DFT results

Compound & Space group & System & Functional & V/N [Å³ per atom] & experiment \\
\hline
AlLiNa2F6 & Ibca & - & r²SCAN+rVV10 & 11.4 & AlLiNa2F6 (P21/c): volume 10.63 Å³/atom (293 K, diffraction) \\
Be2Mo6C7 & R-3m & - & DFT (r2SCAN) & 9.6 & - \\
SnCd6Sc2C & R-3m & - & DFT-PBEsol & 20.5 & - \\
ZnNiNbLi & F-43m & - & DFT-PBE & 13.2 & - \\
BiHgY & P4/nmm & - & r²SCAN+rVV10 & 28.2 & - \\
ZrMnCoNi & F-43m & - & DFT (r2SCAN) & 14.5 & - \\
TlNi3KS2 & R-3m & - & DFT (r2SCAN) & 21.3 & - \\
TlYO & P4/nmm & - & r²SCAN+rVV10 & 20.4 & - \\
NbSc3H8 & I4/mmm & - & DFT (r2SCAN) & 8.6 & - \\
Be2ZrH2 & P6/mmm & - & DFT (r2SCAN) & 8.3 & - \\
AlTlSe2 & I4/mcm & - & hybrid DFT (HSE06) & 26.8 & - \\
AlSnO4B & Pnma & - & r²SCAN+rVV10 & 11.2 & - \\
PtK2H2 & Fdd2 & - & DFT (r2SCAN) & 23.7 & - \\
Li2MnZr2Br12 & P-31m & - & r²SCAN+rVV10 & 28.2 & - \\
LiBeF3 & P-421c & no spin & r²SCAN+rVV10 & 13.4 & - \\
AgNaTe6 & R-3m & - & r²SCAN+rVV10 & 29.8 & - \\
InMg2Sr & Cmcm & - & DFT (r2SCAN) & 28.7 & - \\
Cu6NaSe4 & R-3m & - & r²SCAN+rVV10 & 17.3 & - \\
ZnAuRb & P4/nmm & - & DFT (r2SCAN) & 28.3 & - \\
Na2SrHgSb2 & P21/m & - & r²SCAN+rVV10 & 29.2 & - \\
AuZrN2 & P63/mmc & - & DFT-PBE & 15.0 & - \\
In2O3 (diindium trioxide) & P-3m1 & - & hybrid DFT (HSE06) & 12.4 & In2O3 (R-3c): volume 12.61 Å³/atom (diffraction) \\
PbIBr (lead bromoiodide) & P3m1 & - & rev-vdW-DF2 & 38.8 & - \\
sulvanite copper tantalum telluride & - & - & hybrid DFT (HSE06) & 27.3 & - \\
SnHf2GeTe2 & P-4m2 & - & r²SCAN+rVV10 & 22.4 & - \\
AuAg3S2 & C2/m & - & r²SCAN+rVV10 & 21.9 & AuAg3S2 (P4132): volume 19.13 Å³/atom (diffraction) \\
zinc-blende aluminium nitride & - & - & DFT (r2SCAN) & 10.4 & AlN (P63mc): volume 10.43 Å³/atom (diffraction) \\
AlYSi & Cmcm & - & DFT (r2SCAN) & 19.6 & volume 19.57 Å³/atom (diffraction) \\
BeCaLi2N2 & P-421m & - & DFT (r2SCAN) & 12.1 & - \\
BiYTe3 & R3m & - & optB86b-vdW & 34.1 & - \\
Sc2ZnSe4 spinel & - & - & DFT (r2SCAN) & 23.8 & - \\
ZnSiP2 & P-4m2 & - & DFT (r2SCAN) & 18.9 & - \\